DFT results

## MoPt2Ni3Si6 (#99)
SevenNet-l3i5 (machine-learned potential) results
formation energy: -0.44 eV per atom

## HfZrC2 (#166), (11-20) biaxial strain, ε = +1.6%
PBEsol results
lattice constant c: 16.32 Å
density: 9.547 g/cm³
mean distance to the nearest neighbour: 2.323 Å
shortest distance from Zr to its first shell of neighbours: 2.341 Å
longest distance from Zr to its first shell of neighbours: 2.368 Å
strain normal to the (11-20) plane: -0.803 %

## ZrTiO4 (#51), ε_[010] = +1.5%, uniaxial
PBEsol results
volume: 12.8 Å³ per atom

## AsI3 (#173)
r2SCAN+D3(BJ) results
remark: without LO-TO splitting
highest zone-center phonon: 209 cm⁻¹
experiment: AsI3 (R-3): highest zone-centre phonon 216 cm⁻¹ (solid-state vibrational spectra)

## NbRuMo2 (Fm-3m)
PET-OMat-S (machine-learned potential) results
volume: 15.9 Å³ per atom

## Ir (P63/mmc)
PBE results
volume: 14.5 Å³ per atom
experiment: Ir (Fm-3m): volume 14.15 Å³/atom (diffraction)

## CuAlTi2O6 (#146), (0001) biaxial strain, ε = -1.5%
r2SCAN results
strain normal to the (0001) plane: 1.197 %

## Cs2AgGaCl6 (#164)
PBE results
lattice constant a: 7.403 Å
lattice constant c: 6.736 Å
density: 3.408 g/cm³
mean distance to the nearest neighbour: 2.707 Å
shortest distance from Ag to its first shell of neighbours: 2.772 Å
longest distance from Ag to its first shell of neighbours: 2.772 Å

## CoGe2 (Cmce), -0.5% biaxial strain in the (001) plane
PBE results
density of states within about 0.4 eV of the Fermi level: 0.401 states/eV per atom

## GeSi3O8 (#65), (001) biaxial strain, ε = -0.8%
rev-vdW-DF2 results
electron effective mass: 0.42 electron masses

## PbTiO2S (#99)
RPBE results
volume: 17.7 Å³ per atom

## Mn3Fe3Ga2C2 (#115)
PBE results
volume: 10.9 Å³ per atom

## GeSi3C3Sn (P3m1), -1% uniaxial strain along [1-100]
revPBE+D3(BJ) results
density of states within about 0.2 eV of the Fermi level: 0.175 states/eV per atom

## Ti4Al2CN (#164), (0001) biaxial strain, ε = +1.5%
PBEsol results
volume: 13.5 Å³ per atom

## HfZr4O10 (I4/m), -1.5% biaxial strain in the (001) plane
PET-OMat-S+D3(BJ) (machine-learned potential) results
energy relative to the unstrained cell: 9.562 meV/atom
mean in-plane stress, positive in tension: -9.604 GPa

## GeHfO4 (F-43m)
PBEsol results
static dielectric constant: 4.0

## CdZnBr2I2 (#25)
PBE+D3(BJ)+SOC results
calculated smallest direct gap: 1.873 eV

## Cd2SeTe (#156), (0001) biaxial strain, ε = +1.5%
PBEsol results
remark: doubtful: the gap is so narrow that the bands may be inverted
electron effective mass: 0.04 electron masses

## AsSbSeTe2, sheet
PBE results
lattice constant a: 4.099 Å
mean distance to the nearest neighbour: 2.902 Å
height between the outermost atoms: 6.869 Å
shortest distance from Sb to its first shell of neighbours: 2.974 Å
longest distance from Sb to its first shell of neighbours: 3.001 Å

## TaVS5 (#6)
LDA results
lattice constant a: 4.545 Å
lattice constant b: 4.112 Å
lattice constant c: 7.286 Å
density: 4.785 g/cm³
mean distance to the nearest neighbour: 2.271 Å
β of the conventional cell: 91.86 °

## Ga2Al3NP4 (#8), (100) biaxial strain, ε = -0.5%
PBEsol results
lattice constant a: 12.31 Å
lattice constant b: 3.687 Å
lattice constant c: 9.059 Å
density: 3.345 g/cm³
mean distance to the nearest neighbour: 2.181 Å
shortest distance from N to its first shell of neighbours: 1.916 Å

## SnCdO2 (P4mm)
rVV10 results
density: 6.091 g/cm³
mean distance to the nearest neighbour: 2.245 Å
lattice constant a: 4.030 Å
lattice constant c: 4.417 Å
mean distance from the Cd site to its 4 nearest neighbours: 2.244 Å

## BaSrHf2O6 (#123)
PBE results
calculated band gap: 3.63 eV

## Zn3InGaO6 (#160)
r2SCAN+D3(BJ) results
volume: 11.6 Å³ per atom